Calculated properties

- tetragonal TaBa₂O₄ (space group I4/mmm, tetragonal), at a pressure of 6 GPa: OFR2 V/N 15.1 Å³/atom
- tetragonal Al₃GaN₄ (space group P4̄m2, tetragonal): GLLB-SC calculated electronic band gap 5.38 eV; vs expt.: Al3GaN4 (alloy, P63mc): band gap 5.2 eV (film, doped, 295 K, photoluminescence)
- monoclinic NbTaIn₂O₈ (space group P2, monoclinic), +0.75% (010) biaxial strain: r2SCAN strain energy 1.274 meV atom⁻¹, ⟨σ∥⟩ (tension positive) 2.246 GPa
- orthorhombic Al₄NiPdY₂ (space group Amm2, orthorhombic): PET-OMat-S (machine-learned potential) E_f -0.72 eV/atom
- tetragonal Rh₂LaB₂O (space group I4/mmm, tetragonal): MACE-MPA-0 (machine-learned potential) V/N 12.7 Å³/atom
- orthorhombic boron monosulfide (BS) (space group Fmm2, orthorhombic): r²SCAN+D3(BJ) lowest ω_opt(Γ) (< 0 if imaginary) 199.7 1/cm
- monoclinic Sb₃InSe₂S₂Te₂ (space group Cm, monoclinic): r²SCAN+D3(BJ) hole effective mass (harmonic mean over directions) 0.283 m_e
- monoclinic Pb₅SrTe₆ (space group C2/m, monoclinic), same cell size and shape as SrCa₅Te₆: r2SCAN lowest ω_opt(Γ) (< 0 if imaginary) 37.08 1/cm
- trigonal Zn₂Co₂Ge (space group P3̄m1, trigonal): HSE06 V/N 13.3 Å³/atom
- triclinic SnSi₂P₃ (space group P1, triclinic): PBEsol (remark: doubtful: the gap is so narrow that the bands may be inverted) conduction-band effective mass 0.28 m_e
- trigonal VSn₃S₇Te (space group P3m1, trigonal), same cell size and shape as Sn₃ZrS₇Te: rVV10 magnetization M 0.10 μB/atom
- double perovskite strontium aluminum tantalate: HSE06 a 7.779 angstrom, ρ 6.761 g/cm3, mean distance to the closest neighbouring atom 2.088 angstrom, shortest Al–X distance (X in the first shell) 1.914 angstrom, largest Al–ligand distance in the first coordination shell 1.914 angstrom; vs expt.: a = 7.795 Å (polycrystal)
- rhombohedral PdRbCsH₂ (space group R3m, rhombohedral): PET-OMat-S (machine-learned potential) (remark: without LO-TO splitting) highest optical phonon frequency at Γ 1668 1/cm
- monoclinic Ir₃Co₅Nb₄ (space group P2/m, monoclinic): PET-OMat-S (machine-learned potential) V/N 14.0 Å³/atom
- cubic WV (space group Fd3̄m, cubic): HSE06 V/N 14.4 Å³/atom
- cubic Tl₄SbBi₃ (space group P4̄3m, cubic): PBEsol E_f 0.22 eV/atom